## FeO (space group Cmc21), on the lattice of CoO
AM05 results
average DOS within approximately ±0.4 eV of the Fermi level: 1.194 states/eV per atom
largest local spin magnetic moment μ_spin: 3.372 μ_B
experiment: FeO (Fm-3m): ordered moment 4.03 μB (for Fe, for the composition Fe₀.₉₉O, at 8 K, by neutron diffraction, on a powder)